{"formula": "sodium indium sulfide NaInS2", "sg": "#166", "case": "(10-14) face, against: water", "xc": "HSE06, as a correction to r2SCAN", "HSE06 depth of the valence band maximum below the vacuum level [eV]": 6.03, "electron affinity (EA) from the HSE06 hybrid functional [eV]": 3.23}
{"formula": "aluminum vanadium nitride Al35VN36", "sg": "#156", "xc": "HSE06", "theoretical E_gap [eV]": 3.50}
{"formula": "In4SbAs3", "sg": "#215", "case": "arsenic monovacancy (V_{As})", "xc": "a hydrogen-like model (on r2SCAN+rVV10's band mass)", "remark": "a hydrogen-like estimate", "donor level below the CBM (HSE06) [eV]": 0.00}
{"formula": "Ta4GaC3", "sg": "P63/mmc", "xc": "r²SCAN", "formation energy from the elements [eV per atom]": -0.66}
{"formula": "scandium tin oxide Sc4Sn3O12", "sg": "#2", "xc": "HSE06", "theoretical lowest direct bandgap [eV]": 4.97, "theoretical E_gap with SO coupling [eV]": 4.86, "crystal density [g/cm3]": 5.51, "energy above the convex hull of competing phases [meV/atom]": 34}
{"formula": "intermetallic Cu24Al7Sn", "sg": "#221", "xc": "r²SCAN", "formation energy from the elements [eV per atom]": -0.15}
{"formula": "Pd5Au4Sn", "sg": "Cmmm", "xc": "PBEsol", "formation energy from the elements [eV per atom]": -0.26}
{"formula": "Y2BeC2", "sg": "I4/mmm", "xc": "r2SCAN+rVV10", "formation energy from the elements [eV per atom]": -0.42}
{"formula": "intermetallic VRe2", "sg": "#139", "xc": "r²SCAN", "formation energy from the elements [eV per atom]": -0.25}
{"formula": "Sr15CaCu32O32", "sg": "P-4m2", "xc": "B3LYP", "volume per atom [Å³ per atom]": 15.4}
{"formula": "aluminum rhodium fluoride Al4RhF15", "sg": "#155", "case": "(11-20) face", "xc": "r²SCAN", "remark": "may be polar", "E_surf [J/m2]": 1.14}
{"formula": "cobalt indium telluride CoInTe2", "sg": "#5", "case": "(201) face", "xc": "r²SCAN", "remark": "on (201), next to Co", "final-state energy for CH4 dissociation onto adjacent sites (r2SCAN) [eV]": 1.55}
{"formula": "BiTlGe2O6", "sg": "#2", "xc": "r²SCAN", "formation energy from the elements [eV per atom]": -1.52}
{"formula": "bismuth magnesium cadmium telluride Bi2Mg16Cd7Te23", "sg": "#1", "xc": "HSEsol", "theoretical E_gap with SO coupling [eV]": 0.92}
{"formula": "lead lanthanum zirconium oxide PbLa2ZrO7", "sg": "#74", "case": "neutral oxygen monovacancy (V_{O})", "xc": "r²SCAN", "change in net spin moment caused by a single vacancy [μ_B]": 0.00}
{"formula": "beta-Mn-type Al2Mo3C", "case": "(110) face", "xc": "r²SCAN", "r²SCAN adsorption energy of O [eV]": -1.61, "r²SCAN adsorption energy of C [eV]": 1.73, "r2SCAN-calculated ΔΔE_ads(C − O) [eV]": 3.34}
{"formula": "Ca2Li3PN4", "sg": "#11", "xc": "r²SCAN", "crystal density [g/cm3]": 2.85, "energy above the convex hull of competing phases [meV/atom]": -24, "E_coh [eV per atom]": 4.20}
{"formula": "intermetallic LiTa3Os4", "sg": "#229", "xc": "r²SCAN", "volume per atom [Å³ per atom]": 15.2}
{"formula": "Th2CsAs2P", "sg": "#186", "xc": "r2SCAN+rVV10", "net magnetic moment μ [μB per atom]": 0.00}
{"formula": "Zn5Al18O32", "sg": "R3m", "xc": "HSE06", "volume per atom [Å³ per atom]": 9.5}
{"formula": "Ta3O6N", "sg": "#9", "case": "(111) face", "xc": "r2SCAN+rVV10", "E_surf [J/m2]": 1.35}
{"formula": "BeMgSi2N4", "sg": "#82", "case": "(112) face", "xc": "r²SCAN", "E_surf [J/m2]": 2.83}
{"formula": "intermetallic V6ReFe", "sg": "#139", "case": "(101) face", "xc": "r²SCAN", "vacuum work function [eV]": 4.13}
{"formula": "BaSc4Ru2Sb", "sg": "Cmcm", "case": "(010) surface", "xc": "r2SCAN+rVV10", "vacuum work function [eV]": 2.10}
{"formula": "lithium tantalum oxide LiTaO2", "sg": "#194", "case": "(0001) face", "xc": "r²SCAN", "ionization potential (IP) [eV]": 1.60}
{"formula": "bismuth copper sulfide Bi4Cu4S9", "sg": "#62", "experiment": "volume 21.58 Å³/atom (diffraction)", "xc": "r²SCAN", "volume per atom [Å³ per atom]": 21.4}
{"formula": "Rb2Ge2S5", "sg": "#15", "xc": "r2SCAN+rVV10", "volume per atom [Å³ per atom]": 28.4}
{"formula": "ZnNa2SiO4", "sg": "#7", "xc": "r2SCAN+rVV10", "theoretical E_gap [eV]": 3.84}
{"formula": "barium gold silicide Ba2Au2Si", "sg": "#63", "xc": "r²SCAN", "crystal density [g/cm3]": 7.73, "energy above the convex hull of competing phases [meV/atom]": 57, "E_coh [eV per atom]": 3.80, "D(E_F) [per eV per atom]": 0.28}
{"formula": "rubidium tantalum tungsten selenide RbTaW2Se6", "sg": "#189", "xc": "r2SCAN+rVV10", "formation energy from the elements [eV per atom]": -0.87}
{"formula": "Ba4OSe3", "sg": "#59", "xc": "HSE06", "theoretical lowest direct bandgap [eV]": 2.83, "crystal density [g/cm3]": 4.98, "energy above the convex hull of competing phases [meV/atom]": 31}
{"formula": "Pb3LiSiSe4Br3", "sg": "#147", "xc": "HSE06", "net magnetic moment μ [μB per atom]": 0.00}